Calculated properties

formula; space group; functional; bulk modulus B0 [GPa]; observed
MgAl2O4; P2/c; DFT-r2SCAN; 161; MgAl2O4 (cubic spinel, Fd-3m): bulk modulus 194 GPa (single crystal, high-pressure single-crystal XRD)